Computed values

GGA-PBEsol run on NaLi3Sb2Nb2O12 (R3) (remark: doubtful: it includes the strain energy of another functional's geometry) finished: mixing enthalpy with respect to R3 Li2SbNbO6 and R3 Na2SbNbO6 = 17.67 meV atom⁻¹
PET-OMat-S (machine-learned potential) run on ordered In0.5Ga0.5Bi (P-4m2) finished: volume = 29.1 Å³ per atom
HSE06 hybrid DFT run on ordered Mo0.5W0.5S2, sheet finished: theoretical energy band gap = 2.33 eV
HSE03 run on HgCd2S2Te (P3m1), (11-20) surface, thickness t = 6.4 Å finished: ionization potential (IP) = 5.84 eV
PBE+D3(BJ) run on SnTiS3Te (P3m1), (0001) biaxial strain ε∥ = -0.5%, ordered-cell indexing finished: a-axis lattice constant = 3.588 Å, c = 11.96 Å
GGA-PBEsol run on ZrSi2 (Fddd), (001) surface, thickness t = 6.7 Å finished: specific surface energy = 1.91 J m-2
GGA-PBE run on Mg5Cd3S5Se3 (Cm) finished: volume = 25.5 Å³ per atom
GGA-PBEsol run on VPtNi (Imm2), (010) surface, 3.7 Å film (remark: doubtful: it includes the strain energy of another functional's geometry) finished: specific surface energy = 3.00 J m-2
PET-MAD-S 1.6 (machine-learned potential) run on ordered Ga0.5Al0.5N (P3m1), (11-20) surface, thickness t = 4.7 Å finished: specific surface energy = 2.25 J m-2
LAK run on Mg2Ge2AsP3 (C2) (remark: doubtful) finished: CBM effective mass = 0.70 m_e
GGA-PBE run on α-quartz GeO2 (P3221) finished: formation energy from the elements = -1.59 eV per atom [experimental value: formation enthalpy -550 kJ/mol (298 K, thermochemical tables)]
WC run on AlGaInP3 (P3m1), point defect Zn_Ga, 1 out of 4 (remark: doubtful) finished: theoretical maximum bandgap in the neighbourhood of the Fermi energy = 1.154 eV
GGA-PBEsol run on SrTiO3 (P4mm), Fe substituting for Ti, under -0.8% of biaxial strain in the (001) plane, 12.5% Fe finished: cell spin magnetic moment = 2 μB, maximum site-projected spin moment = 1.549 μB
DFT-LDA run on GeSe2 (I-42d), (110) surface, thickness t = 10.7 Å (remark: doubtful: it includes the strain energy of another functional's geometry) finished: specific surface energy = 0.64 J m-2
GGA-PBEsol run on bcc Sr, (110) surface, thickness t = 13.2 Å (remark: doubtful) finished: DOS near EF (about ±0.2 eV) = 1.123 states/eV per atom
GGA-PBEsol run on TaSiC2 (P3m1), (11-20) surface, 8.0 Å film finished: electron work function = 4.15 eV
revPBE run on KCl, (110) film, about 11 Å thick, with silver in place of the outermost potassium finished: theoretical Eg (direct) = 2.561 eV
GFN1-xTB (tight binding) run on Cu3LiI4 (P-43m) finished: theoretical maximum bandgap in the neighbourhood of the Fermi energy = 2.677 eV, theoretical E_gap (HOMO-LUMO) = 2.677 eV
GGA-PBE run on InS, P substituting for S in a sheet, 25% P finished: theoretical E_gap (HOMO-LUMO) = 0.000 eV
DFT-LDA run on Ge6Se7S5 (P1) (remark: doubtful: it includes the strain energy of another functional's geometry) finished: formation energy from the elements = -0.27 eV per atom
HSE06 hybrid DFT run on half-Heusler NiScSb finished: theoretical maximum bandgap in the neighbourhood of the Fermi energy = 0.465 eV, theoretical E_gap (HOMO-LUMO) = 0.465 eV [experimental value: band gap 0.38 eV (Arrhenius fit of resistivity)]
SCAN run on WNiPb2O6 (Fm-3m) finished: volume = 12.3 Å³ per atom
r2SCAN meta-GGA run on TaSi2C3 (P3m1), point defect V_Si^0 (site 2 of 4), 48-atom simulation cell, with respect to the elemental phases finished: E_form = 6.35 eV
PET-OMAD-S (machine-learned potential) run on RhLaGe3 (Fmm2), point defect V_Ge^0 (5-fold site), +1.2% biaxial strain in the (110) plane of the ordered structure, 25-atom supercell, referenced to the pure elements finished: E_form = 1.73 eV
r2SCAN meta-GGA run on δ-MoN (P63mc), point defect V_N^0 (site 2 of 2), 32-atom simulation cell finished: DOS near EF (about ±0.4 eV) = 0.390 states/eV per atom
MACE-MPA-0 (machine-learned potential) run on ordered Mg0.5Zn0.5O (Pmmn), (010) surface, thickness t = 8.5 Å finished: specific surface energy = 0.71 J m-2
GGA-PBEsol run on Pt2Pd2GeSi3 (Pm), Al substituting for Ge, 1 in 4 finished: a-axis lattice constant = 5.582 Å, lattice parameter b = 3.570 Å, c = 6.019 Å, average nearest-neighbor distance at the 8-coordinate dopant site = 2.625 Å, atomic volume change ΔΩ/Ω0 = -0.361 %
GGA-PBEsol run on GeSi2C2Sn (P3m1), (11-20) surface, thickness t = 3.5 Å finished: ionization potential (IP) = 4.75 eV
r2SCAN meta-GGA run on Co3Ni3P4 (Pmm2) (remark: doubtful: the average over energy may be far from the value at the Fermi level itself, and can even change the other way) finished: DOS near EF (about ±0.4 eV) = 0.384 states/eV per atom
r2SCAN meta-GGA run on NbZr2SiN2 (Cm) (remark: doubtful: it includes the strain energy of another functional's geometry) finished: formation energy from the elements = -0.89 eV per atom
GGA-PBE run on Li2CN2 (I4/mmm), (100) surface, thickness t = 5.6 Å finished: avg. NN distance rNN = 1.547 Å, separation of the film's two opposite outermost atomic planes = 3.615 Å, smallest interatomic separation = 1.237 Å
GGA-PBEsol run on MoBaS4 (I41/a), (001) surface, thickness t = 16.2 Å finished: ionization potential (IP) = 5.70 eV